Computed values

PBE run on lead zirconate titanate 50/50 [Pmm2] finished: formation energy from the elements = -2.38 eV/atom
PBEsol run on ZrB12 [Fm-3m], (001) surface, 11.1 Å film finished: E_surf = 3.98 J/m2
PBE run on Si1 Sn1(10-10) slab [P6_3mc], slab thickness 11.0 Å, H-passivated finished: computed VBM–CBM gap = 0.83 eV
r2SCANh run on InGaZnO4 [R3m] finished: computed max. energy gap near EF = 2.793 eV, computed HOMO-LUMO energy gap ΔEHL = 2.793 eV; vs experiment: InGaZnO4 (R-3m): band gap = 3.5 eV (single crystal)
PET-OMAD-S (machine-learned potential) run on Cd3 Nb2 P2 Sb2 [Cmm2] (remark: doubtful: the cell and its end members may not have kept one structure) finished: energy relative to the composition-weighted average of Nb2Cd3P4 and Nb2Cd3Sb4 in their P-43m forms = -31.92 meV per atom
rev-vdW-DF2 run on Pd2 Se2 Te4 Ti1 [P3m1], Cl substituting for Te (site 1 of 4), 1/16 substitution finished: density of electronic states g(E) within roughly 0.4 eV on either side of the Fermi level = 0.536 states/eV per atom
PBEsol run on Mo1 N3 W2(11-20) slab [P-6m2], 4.3 Å slab finished: E_surf = 2.31 J/m2
PET-MAD-S 1.6 (machine-learned potential) run on InGaAsN [Pmc21] finished: formation energy from the elements = -0.27 eV/atom
PBEsol run on Tl2Ga2SeTe2S [Pm] finished: average distance from Te to its 2 nearest neighbors = 2.643 Å, average distance from S to its 2 nearest neighbors = 2.326 Å
PBE run on Al1 N2 Sc1 [C2/m] finished: unit cell dimension a = 10.12 Å, lattice parameter b = 3.048 Å, lattice constant c = 5.317 Å, calculated density = 4.105 g/cm³, average nearest-neighbour interatomic distance = 2.107 Å, angle β between the conventional lattice vectors a and c = 99.47 °
PET-OMat-S (machine-learned potential) run on Nb1 Se4 Tl3 [I-43m], Mo substituting for Nb, 1/4 substitution finished: substitution energy = 1.45 eV
PBEsol run on C1 Si4 Sn1 [P2/c] finished: average distance from Sn to its 4 nearest neighbors = 2.550 Å, average distance from C to its 4 nearest neighbors = 1.956 Å
PBE+D3(BJ) run on Mo1 Se8 W3 [P-6m2], neutral vacancy on the W sublattice (site 1 of 2), simulation box of 36 atoms finished: computed HOMO-LUMO energy gap ΔEHL = 0.000 eV
r2SCAN run on La1 O8 Ta2 Y1 [P1] finished: direction-averaged hole mass mh (harmonic mean) = 2.071 m_0
PBE run on Sc2AlGaN4 [Cm] finished: static dielectric constant = 64.9
BLYP run on β-trisilicon tetranitride(0001) slab [P6_3/m], 4.4 Å slab (remark: doubtful: it includes the strain energy of another functional's geometry) finished: E_surf = 2.71 J/m2; vs experiment: Si3N4 (phase not stated): mean surface energy = 1.8 J/m² (clean powder surface)
MACE-MPA-0 (machine-learned potential) run on Ga3 Li1 Na2 S3 Se3 [P31m] finished: S-wave velocity of the polycrystalline material = 1.963 km/s, Debye temperature (elastic) = 241.4 K
PBE run on Mo1 Si8 W3(010) slab [Immm], 3.9 Å slab finished: E_surf = 2.36 J/m2
LDA run on elemental sulfur(001) slab [Cmmm], 12.9 Å slab finished: E_surf = 0.43 J/m2
rVV10 run on S4 Si1 Sn1 [P-4m2], neutral vacancy on the Si sublattice, simulation box of 24 atoms (remark: doubtful: the moment doesn't fit the electron count, so bands are partly filled on this k-mesh) finished: net spin magnetization integrated over the cell = 3.028 μB, maximum local spin moment = 0.345 μB
PBE run on 21R-carborundum [R3m] finished: computed max. energy gap near EF = 1.856 eV, computed HOMO-LUMO energy gap ΔEHL = 1.856 eV; vs experiment: band gap = 2.86 eV (21R, exciton energy gap, at 4.2 or 6 K)
PBEsol run on body-centered cubic strontium finished: average volume per atom = 51.2 Å³/atom; vs experiment: Sr (Fm-3m): volume = 56.32 Å³/atom (diffraction)
r2SCAN run on GST225(010) slab [Cm], 12.0 Å slab finished: E_surf = 0.11 J/m2
r2SCANh run on Bi2 Ga1 O6 Sc1 [R3] (remark: doubtful: it includes the strain energy of another functional's geometry) finished: energy relative to the composition-weighted average of ScBiO3 and GaBiO3 in their R3c forms = 1.536 meV per atom